First-principles data

With PBEsol+SOC, we obtain for Ba2MnMoO6 [Fm-3m] (at 10 GPa) a density of states within about 0.2 eV of the Fermi level of 0.317 states/eV per atom, a largest spin moment on one atom of 3.802 μB and a largest orbital moment on one atom, in size of 0.008 μB. In experiments on Ba2MnMoO6 (Fm-3m) at ambient pressure, the ordered moment is 3.87 μB (for Mn, 1.5 K, neutron powder diffraction). With r2SCAN, we obtain for rhombohedral As3Ga5NP [R3m, no. 160] a density of states within about 0.2 eV of the Fermi level of 0.054 states/eV per atom.